Ba2Bi in I4/mmm | r2SCAN+rVV10 | magnetization M: 0.00 μB/atom
RbI2 in P21/c | r2SCAN+rVV10 | atomic volume: 49.1 Å³ per atom
(100) NaLiPtSn surface in F-43m | DFT (r2SCAN) (remark: perhaps lowered by a distortion) | E_surf: 0.54 J m-2
AgGeSb2Te5 in P3m1 | r2SCAN+rVV10 | magnetization M: 0.00 μB/atom
Os3Pd/Os(0001), 350 °C, 100 Pa | RPBE | min. ΔE_ex with the 2nd layer: 1.25 eV | OH + H activation energy (E_a): 1.07 eV
L12 TiIr3 | DFT (r2SCAN) | crystallographic density D_x: 18.16 g/cc | E_compound − E_competing phases: -109 meV/atom | cohesive energy of the solid: 7.30 eV/atom | density of states at the Fermi level: 0.67 per eV per atom
GaAs/Si with a cation-terminated interface at +1% strain | DFT-PBEsol | magnitude of the barrier strain: 3.03 %
MgSn(BO3)2 in R-3, neutral O vacancy, O-rich | DFT (r2SCAN) | E_form: 5.67 eV
LiNO3 in R-3c | hybrid DFT (HSE06) | theoretical direct band gap: 5.48 eV
GaAlS3 in R-3m | HSE06+D3 | magnetization M: 0.00 μB/atom
CF2(CN)2 structure | VASP (vdW-DF2) | crystal lattice energy: 51.8 kJ/mol | mass per unit volume: 1.65 g/cc
Si: silicon with 1 As, 2 N and 1 H added, in charge state +1, structure 448ba8 | Our DFT code (PBEsol) | energy relative to the starting structure: -0.42 eV
Ca2PbZr3N4 in R-3m | a learned potential, on slabs that it relaxed and DFT didn't | area-weighted surface energy of the Wulff shape (MLIP-relaxed slabs, no DFT relaxation): 1.13 J m-2 | area fraction of the dominant facet family in the Wulff shape (MLIP-relaxed slabs, no DFT relaxation): 90 % | Wulff shape flatness (MLIP-relaxed slabs, no DFT relaxation): 1.01 | elongation of the Wulff construction from slabs optimized with a machine learning interatomic potential but not with DFT: 1 | Wulff shape sphericity (MLIP-relaxed slabs, no DFT relaxation): 0.83
beta-Ca2SiO4 in P21/c | DD-r2SCANH | theoretical E_gap: 8.47 eV
K3Au3Sb2 in R-3m | r2SCAN+rVV10 | magnetization M: 0.00 μB/atom
AcPtP in I41md | DFT (r2SCAN) | atomic volume: 22.8 Å³ per atom
(11-20) Pd2PtSn3 surface in P63/mcm | PET-MAD | E_ads(CH4, molecular) (MLIP energies and geometries): -0.15 eV | dissociative adsorption energy of CH4 with fragments on neighboring sites, relaxed and evaluated with a machine-learned potential: 1.34 eV
Ba2CdB6O12 in R-3 | hybrid DFT (HSE06) | theoretical direct band gap: 6.87 eV
Ti3SnB in Pm-3m, (110) surface | r2SCAN+rVV10 | E_surf: 2.47 J m-2
2H-CuAlO2 in P63/mmc | hybrid DFT (HSE06) | magnetization M: 0.00 μB/atom
Σ5(310) Co bicrystal with B and Hf at the boundary | Our DFT code (PBE) | E_GB: -1.16 J m-2 | work of separation per unit area: 4.83 J m-2 | grain-boundary expansion e_GB: 1.20 angstrom
C15 LaMg2 | DFT (r2SCAN) | atomic volume: 28.3 Å³ per atom [lab value: volume 28.14 Å³/atom (diffraction)]
CaPdSb in F-43m | DFT (r2SCAN) | crystallographic density D_x: 6.14 g/cc | cohesive energy of the solid: 3.81 eV/atom | density of states at the Fermi level: 0.738 per eV per atom
(010) BiI3 surface in Cmcm | optB86b-vdW | E_surf: 0.14 J m-2